* Fe7GaP8O32 (P1): r2SCAN+U (remark: the magnetic order is undecided) largest atomic moment 3.86 μB, magnetisation 0.08 T, lead of parallel spins over the best other order -14 meV per magnetic atom
* Ir5FeSc2B2 (P4/mbm): r2SCAN meta-GGA largest atomic moment 3.40 μB, magnetisation 0.40 T, size of the spin polarisation at Fermi level 29 %, lead of parallel spins over the best other order 11 meV per magnetic atom
* CoY2C (Immm): r2SCAN+rVV10 largest atomic moment 1.10 μB, magnetisation 0.00 T, size of the spin polarisation at Fermi level 0.00 %, lead of parallel spins over the best other order -45 meV per magnetic atom
* LuNi5Sn (Pnma): r2SCAN+rVV10 (remark: the magnetic order is undecided) largest atomic moment 0.38 μB, magnetisation 0.13 T, size of the spin polarisation at Fermi level 21 %, lead of parallel spins over the best other order -1 meV per magnetic atom
* CrSi23O48 (C2): r2SCAN meta-GGA (remark: the magnetic order is undecided) largest atomic moment 1.48 μB, magnetisation 0.03 T, lead of parallel spins over the best other order 0.0 meV per magnetic atom
* V16SnTi7O32 (I-42m): r2SCAN+U largest atomic moment 2.13 μB, magnetisation 0.00 T, lead of parallel spins over the best other order -186 meV per magnetic atom
* Sn8NiZn7Cu16Se24S8 (P1): r2SCAN meta-GGA largest atomic moment 1.22 μB, magnetisation 0.00 T, lead of parallel spins over the best other order -2 meV per magnetic atom
* Al7MnGd8O24 (P-1): HSE06 hybrid DFT (remark: the magnetic order is undecided) largest atomic moment 6.88 μB, magnetisation 0.67 T, lead of parallel spins over the best other order -3 meV per magnetic atom
* AlNiV (P4mm): r2SCAN meta-GGA (remark: the magnetic order is undecided) largest atomic moment 1.42 μB, magnetisation 0.22 T, size of the spin polarisation at Fermi level 8 %, lead of parallel spins over the best other order 1 meV per magnetic atom
* Ca2Mn3O8 (C2/m): HSE06 hybrid DFT largest atomic moment 2.61 μB, magnetisation 0.00 T, lead of parallel spins over the best other order -8 meV per magnetic atom; vs lab value: ordered moment 2.5 μB (for Mn, give or take 0.2, the larger of two Mn sites' moments, at 4 K, by neutron diffraction, on a powder)
* YGd3O6 (Ia-3): HSE06 hybrid DFT largest atomic moment 6.87 μB, magnetisation 0.00 T, lead of parallel spins over the best other order -3 meV per magnetic atom
* V2Ni3Li4Sb3O16 (Cm): r2SCAN+U (remark: the magnetic order is undecided) largest atomic moment 1.68 μB, magnetisation 0.19 T, lead of parallel spins over the best other order -23 meV per magnetic atom